Calculated properties

Cu4InGa3O8 [C2/m], +1.6% biaxial strain in the (001) plane by LDA => average volume per atom 11.3 Å³/atom
ideal β-cristobalite GeO2 [Fd-3m], +2% biaxial strain in the (110) plane by rigid-ion Morse (force field) => average volume per atom 21.2 Å³/atom [lab value: unstrained GeO2 (P42/mnm): volume 9.21 Å³/atom (diffraction)]
γ-GaSe, +0.75% biaxial strain in the (0001) plane by MACE-MPA-0+D3(BJ) (machine-learned potential) => average volume per atom 24.8 Å³/atom [lab value: unstrained GaSe (P63/mmc): volume 24.24 Å³/atom (diffraction)]
W4MoN5 [Cm] by CHGNet 0.3.0 (machine-learned potential) => average volume per atom 10.4 Å³/atom
Ga2Al2P3As [Cm] by SevenNet-0 (machine-learned potential) => average volume per atom 21.5 Å³/atom
Al6P2As3Sb [Cm] by GFN1-xTB (tight binding) => average volume per atom 22.0 Å³/atom
RuCo3Si8 [C2/m] by PBE => average volume per atom 13.4 Å³/atom
Sc5AlN6 [C2/m] by PBE => average volume per atom 11.0 Å³/atom
purple plague (AuAl2) [Fm-3m], at 10 GPa by PBE => average volume per atom 17.4 Å³/atom [lab value: AuAl2 (Fm-3m) at ambient pressure: volume 18.00 Å³/atom (diffraction)]
ε-FeSi by LDA => average volume per atom 10.5 Å³/atom
Mg4Hg4S5Se3 [R3m] by PET-OMat-S (machine-learned potential) => average volume per atom 26.4 Å³/atom
IrCu3N [Pm-3m] by SevenNet-0 (machine-learned potential) => average volume per atom 11.8 Å³/atom
Ga4Te2SeS [Cm] by PET-OMAD-S (machine-learned potential) => average volume per atom 24.0 Å³/atom
CsLaNb2O7 [P4/mmm], +1% uniaxial strain along [100] by PET-MAD-S 1.6 (machine-learned potential) => average volume per atom 15.7 Å³/atom [lab value: unstrained CsLaNb2O7 (P4/mmm): volume 15.49 Å³/atom (296 K, diffraction)]
LaYScAlO6 [R3], +2.4% biaxial strain in the (10-10) plane by r²SCAN => average volume per atom 12.2 Å³/atom
MgCdZn2O4 [Amm2], +0.8% uniaxial strain along [010] by PBEsol => average volume per atom 13.5 Å³/atom